RbCdCO3F (P-6c2): theory against experiment

Lattice constant a: calculated: r²SCAN 5.221 Å | lab: 5.211 Å (293 K, diffraction)
Lattice constant c: calculated: r²SCAN 9.116 Å | lab: 9.065 Å
Volume: calculated: r²SCAN 15.29 Å³/atom | lab: 15.23 Å³/atom (293 K, diffraction)